Computed values

Q: What does PBEsol give for AgCuAl2O4 (space group P-6m2) (ε_biax = +0.5% in the (0001) plane)?
A: The volume is 10.5 Å³/atom.

Q: What does r2SCAN give for zinc cyanamide (space group I-42d) (uniaxial [110] strain of -1.5%, laterally clamped)?
A: The static dielectric constant is 6.7.

Q: What does SCAN give for NbRh (space group P4/mmm) (ε_biax = +1.6% in the (100) plane)?
A: The density of states within about 0.2 eV of the Fermi level is 0.797 states/eV per atom, the mean Fermi velocity is 6.291 10⁵ m/s, the energy relative to the unstrained cell is 11.36 meV/atom and the mean in-plane stress, positive in tension is 7.847 GPa.

Task: estimate the WC result for Ga3Al2N4P (space group Cm) (ε_biax = +2% in the (010) plane).
Answer: theoretical band gap 0.00 eV

Q: What does HSE06 give for rocksalt magnesium selenide?
A: The theoretical smallest direct gap is 3.559 eV.
As measured, MgSe (zinc blende, F-43m) has a band gap of 4.05 eV (300 K).

Task: estimate the LDA result for TaCoGe (space group P4/nmm) (-0.75% strain applied along the [001] axis).
Answer: density of states within about 0.2 eV of the Fermi level 0.435 states/eV per atom

Task: estimate the LDA result for titanium difluoride (space group R3m).
Answer: volume 10.7 Å³/atom
As measured, TiF2 (Fm-3m) has a volume of 11.42 Å³/atom (diffraction).

Task: estimate the TPSS result for HfAgCu (space group P4/nmm).
Answer: volume 16.5 Å³/atom

Task: estimate the HSE06 result for LiY2Ag (space group P4/mmm).
Answer: density of states within about 0.2 eV of the Fermi level 0.576 states/eV per atom, mean Fermi velocity 5.362 10⁵ m/s, shear modulus (Hill average) 26.33 GPa, Young's modulus (Hill average) 66.10 GPa, elastic constant C11 74.23 GPa and elastic constant C12 37.39 GPa

Task: estimate the TM result for Mg2NiCu3 (space group R-3m).
Answer: formation energy -0.10 eV/atom

Q: What does r2SCAN give for Ba2Sc2Ag2Te5Se (space group Amm2) (remark: doubtful)?
A: The static dielectric constant is 25.9.

Task: estimate the LDA result for In4AlN2P3 (space group R3m).
Answer: formation energy -0.21 eV/atom

Q: What does PET-OMAD-S+D3(BJ) (machine-learned potential) give for rhombohedral ZIS (space group R3m) (ε_biax = +0.5% in the (0001) plane)?
A: The volume is 21.8 Å³/atom.
As measured, unstrained ZnIn2S4 (R3m) has a volume of 22.65 Å³/atom (diffraction).

Q: What does LDA give for La2Co4Sb3As (space group Amm2) (remark: doubtful: it includes the strain energy of another functional's geometry)?
A: The energy of mixing from LaCo2As2 and LaCo2Sb2 in the I4/mmm structure is 1.099 meV/atom.

Q: What does HSE06 give for Ca2Pd3Sn2 (space group R3m)?
A: The formation energy is -0.80 eV/atom.

Task: estimate the TPSSh result for MgCu2SiTe4 (space group I-42m).
Answer: theoretical smallest direct gap 1.476 eV

Q: What does PBEsol give for Li3HF2 (space group C2/c)?
A: The mean distance from F to its 6 nearest neighbours is 1.999 Å and the mean distance from H to its 6 nearest neighbours is 2.009 Å.

Task: estimate the r2SCAN result for R-niobium(V) oxide (-3% strain applied along the [001] axis).
Answer: mean electronic relative permittivity 5.104 and long-wavelength refractive index (mean over directions) 2.259
In experiments on unstrained Nb2O5 (B, C2/c), the refractive index is 2.64 (at 632.8 nm).

Q: What does HSE06 give for Mg3Hg3S4Se2 (space group P3m1)?
A: The theoretical band gap is 0.88 eV.

Task: estimate the r²SCAN+rVV10 result for ZrNi2Si2 (space group I4/mmm).
Answer: density of states within about 0.2 eV of the Fermi level 0.536 states/eV per atom

Task: estimate the PBEsol result for BaAuInGe2 (space group I-4m2).
Answer: theoretical band gap 0.00 eV

Q: What does r2SCAN give for LaHgHfSb3 (space group P21/m)?
A: The lowest optical phonon at the zone centre (negative if imaginary) is 35.81 cm⁻¹.

Q: What does r2SCAN give for RbKSe6At2 (space group R3)?
A: The hole mass (harmonic mean over directions) is 4.371 m_e.

Q: What does mBEEF give for InAlSb2 (space group P2/m)?
A: The density of states within about 0.2 eV of the Fermi level is 0.489 states/eV per atom and the mean Fermi velocity is 8.300 10⁵ m/s.

Q: What does r2SCAN give for Cu2PS4 (space group I-42m) (+2.4% biaxial strain in (001), no Poisson relaxation)?
A: The density of states within about 0.2 eV of the Fermi level is 0.923 states/eV per atom, the energy relative to the unstrained cell is 5.913 meV/atom and the mean in-plane stress, positive in tension is 1.988 GPa.

Task: estimate the r2SCAN result for WZrC2 (space group P-6).
Answer: density of states within about 0.4 eV of the Fermi level 0.491 states/eV per atom

Q: What does PBEsol give for wurtzite InP (space group P63mc) (-1.5% biaxial strain in the (10-10) plane)?
A: The volume is 24.9 Å³/atom.
As measured, unstrained InP (F-43m) has a volume of 25.03 Å³/atom (diffraction).

Q: What does HSE06 give for Pd4GeSi (space group P4/mmm) (remark: without LO-TO splitting)?
A: The highest zone-center phonon frequency is 360 cm-1.

Task: estimate the HSE06 result for MoCoP (space group P-62m).
Answer: theoretical band gap 0.00 eV

Task: estimate the TPSS result for In4Se5S (space group Pm) (remark: doubtful).
Answer: hole mass (harmonic mean over directions) 0.711 m_e

Q: What does SevenNet-l3i5 (machine-learned potential) give for SrZrPd2 (space group P4/mmm)?
A: The elastic constant C44 is 9.99 GPa, the Poisson's ratio (Hill average) is 0.391, the longitudinal speed of sound in a polycrystal is 3.585 km/s, the transverse speed of sound in a polycrystal is 1.517 km/s and the elastic Debye temperature is 181.2 K.

Q: What does OFR2 give for TiAl2Si (space group I-4m2) (on the lattice of ZrAl2Si)?
A: The density of states within about 0.2 eV of the Fermi level is 0.289 states/eV per atom and the mean Fermi velocity is 2.833 10⁵ m/s.